First-principles data

| crystal | space group | system | method | remark | highest Γ-point phonon frequency [cm^-1] | measured |
|---|---|---|---|---|---|---|
| Ag2O | Fm-3m | - | r2SCAN meta-GGA | without LO-TO splitting | 108 | Ag2O (Pn-3m): highest zone-centre phonon 540 cm⁻¹ (powder, 300 K, far-infrared absorption) |
| Cu2ZnSiSSe3 | Cm | - | DFT (PBEsol) | without LO-TO splitting | 448 | - |
| intermetallic Ag₉Li | P4/mmm | - | PET-OMat-S (machine-learned potential) | without LO-TO splitting | 335 | - |
| TlSbF4 | C2 | on the lattice of TlAsF4 | r2SCAN meta-GGA | without LO-TO splitting | 512 | - |
| double perovskite Sr₂AlTaO₆ | Fm3̄m | - | DFT (PBEsol) | without LO-TO splitting | 859 | - |
| beta-TeO₃ | - | biaxial ε∥ = -1.5%, (112̄0) plane | DFT (PBEsol) | without LO-TO splitting | 804 | - |
| C | R3̄m | - | r²SCAN+rVV10 | doubtful: the k-mesh, or the interpolation on it, may be too coarse; without LO-TO splitting | 1613 | C (diamond, Fd-3m): highest zone-centre phonon 1332 cm⁻¹ (single crystal, Raman) |
| Sr3TiAl2O9 | P-3m1 | +0.5% biaxial strain in the (0001) plane | r2SCAN meta-GGA | without LO-TO splitting | 751 | - |
| chalcopyrite-type ZnSnSb₂ | - | biaxial ε∥ = +0.75%, (110) plane | SevenNet-0+D3(BJ) (machine-learned potential) | without LO-TO splitting | 190 | - |
| copper gallium iron telluride Cu₂GaFeTe₄ | I4̄ | - | MACE-MPA-0 (machine-learned potential) | without LO-TO splitting | 207 | - |
| magnesium zinc hafnium oxide Mg₃Zn₃HfO₈ | C2/m | - | SevenNet-l3i5 (machine-learned potential) | without LO-TO splitting | 635 | - |
| strontium nickel silicide SrNi₂Si₂ | I4/mmm | biaxial ε∥ = -2.4%, (001) plane | HSE06 hybrid DFT | without LO-TO splitting | 365 | - |
| scandium indium nitride Sc₃InN₄ | Pmmn | - | DFT (PBEsol) | without LO-TO splitting | 636 | - |
| In4P2AsSb | P3m1 | - | GFN1-xTB (tight binding) | without LO-TO splitting | 331 | - |
| Si₆GeC₅ | P31m | +4.5% [11̄00]/[0001] shear strain | MACE-MPA-0 (machine-learned potential) | without LO-TO splitting | 709 | - |
| CaCoPtO6 | P312 | - | r2SCAN meta-GGA | without LO-TO splitting | 675 | - |